Computed values

We ran r2SCAN+rVV10 on Fe1 Nb4 Si1 [No. 124] and found that its volume per atom is 16.1 A^3/atom.
When Co1 O32 Y15 [No. 8] is calculated with r²SCAN, the volume per atom is 12.7 A^3/atom.
We ran r²SCAN on B1 Hf2 In1 [No. 194] (non-spin-polarized) and found that its volume per atom is 19.0 A^3/atom.
When Ca4As2S [I-42d] is calculated with r2SCAN+rVV10, the volume per atom is 24.2 A^3/atom.
We ran r2SCAN+rVV10 on HgV2O6 [Pbcn] and found that its volume per atom is 11.2 A^3/atom. In experiments on HgV2O6 (Pbca), the volume is 11.69 Å³/atom (293 K, diffraction).
We ran r²SCAN on Ge1 V1 Zr1 [No. 139] and found that its volume per atom is 17.1 A^3/atom.
When Ge1 S1 Tm2 [No. 166] is calculated with r²SCAN, the volume per atom is 22.3 A^3/atom.
We ran r²SCAN on Ag2 Cd1 Ge1 S4 [No. 82] and found that its volume per atom is 23.1 A^3/atom.